orthorhombic Ir2Ni5Ga (space group #69); r2SCAN; lattice constant a: 5.175 Å; lattice constant b: 7.127 Å; lattice constant c: 10.27 Å
rhombohedral Mg3Ag4Al (space group #166), Cd at the Al position (Cd_Al), 1 in 4; r2SCAN; lattice constant a: 4.630 Å; lattice constant c: 22.75 Å; mean distance from the doped site to its 8 nearest neighbours: 2.891 Å; change in volume per atom: 1.145 %
orthorhombic BaYAgTe3 (space group #63); r2SCAN; lattice constant a: 4.531 Å; lattice constant b: 15.12 Å; lattice constant c: 11.50 Å; vs observed: a = 4.477, b = 14.856, c = 11.336 Å (diffraction, on the paper's own axes)
orthorhombic SrV3O7 (space group #59), Sn at the vanadium position (Sn_V) (10-fold site), 1 in 12; HSE06; lattice constant a: 5.310 Å; lattice constant b: 10.42 Å; lattice constant c: 5.650 Å; mean distance from the doped site to its nearest neighbour: 1.854 Å; change in volume per atom: 1.593 %
Bi3InS6 (space group Cm); r2SCAN+rVV10; lattice constant a: 6.858 Å; lattice constant b: 3.960 Å; lattice constant c: 18.68 Å
trigonal W3VS4Te4 (space group #156), Se at the Te position (Se_Te) (site 2 of 4), 1 in 16; r2SCAN+D3(BJ); lattice constant a: 3.334 Å; lattice constant c: 26.43 Å; mean distance from the doped site to its 3 nearest neighbours: 2.446 Å; change in volume per atom: -0.554 %
NaCl-type scandium monoselenide, Re at the Sc position (Re_Sc), 1 in 16; r2SCAN; lattice constant a: 5.494 Å; mean distance from the doped site to its 6 nearest neighbours: 2.570 Å; change in volume per atom: 1.778 %
tetragonal Sc6GaN7 (space group #139), C at the N position (C_N) (site 1 of 4), 2.86% C; r2SCAN (remark: doubtful: the cells may differ in a second way, such as a distortion that only some of them made, so their differences needn't come from the stated change); lattice constant a: 3.175 Å; lattice constant c: 31.16 Å; mean distance from the doped site to its 6 nearest neighbours: 2.240 Å; change in volume per atom: 0.664 %